DFT results

crystal	space group	case	expt.	functional	remark	result
ordered Ba0.5Sr0.5SO3	Pm, #6	Bi-on-S substitution (BiS) (site 2 of 2), Bi doping level: 25%	-	LDA	-	b 5.501 angstrom; length of lattice vector c 6.588 angstrom; per-atom volume change ΔV/V_0 6.278 %
ordered SnS0.75Se1.25	P1, #1	Cl-on-S substitution (ClS) (site 3 of 3), on 1 of 6 sublattice sites	-	PBE+D3(BJ)	doubtful	b 6.566 angstrom; length of lattice vector c 12.36 angstrom; per-atom volume change ΔV/V_0 0.737 %
Sn2Ge4Se3Te3	Cm, #8	-	-	PBEsol	-	b 12.50 angstrom; β (conventional cell) 108.9 °
InCu3O2	P2, #3	-	-	PBE	doubtful	b 4.356 angstrom
SnF2 (stannous fluoride)	P212121, #19	-	a = 4.989, b = 5.139, c = 8.478 Å (diffraction, on the paper's own axes)	LDA	-	b 5.172 angstrom; length of lattice vector c 7.970 angstrom
BeCl2 (beryllium chloride)	C2/c, #15	-	-	r²SCAN+D3(BJ)	doubtful	b 9.704 angstrom; length of lattice vector c 5.157 angstrom
PdPt3S3Te	Pm, #6	Fe-on-Pt substitution (FePt) (next to 2 S and 2 Te), Fe doping level: 16.7%	-	PBEsol	-	b 3.547 angstrom; length of lattice vector c 7.126 angstrom; average nearest-neighbor distance at the 4-coordinate dopant site 2.452 angstrom; per-atom volume change ΔV/V_0 -1.686 %
alpha-gallium	-	-	a = 4.511, b = 7.645, c = 4.517 Å (diffraction, on the paper's own axes), density 5.907 g/cm³ (orthorhombic, A11)	PBEsol	-	b 7.632 angstrom; D_calc 5.962 g/cc; ⟨d_NN⟩ 2.492 angstrom; min. internuclear distance 2.492 angstrom
W2SSe3	Pmn21	Sb substituting for Se (site 1 of 3), 8.33% Sb	-	PBE+D3(BJ)	doubtful	b 12.72 angstrom
PtPdSe4	P21/c, #14	-	-	rev-vdW-DF2	doubtful	b 7.784 angstrom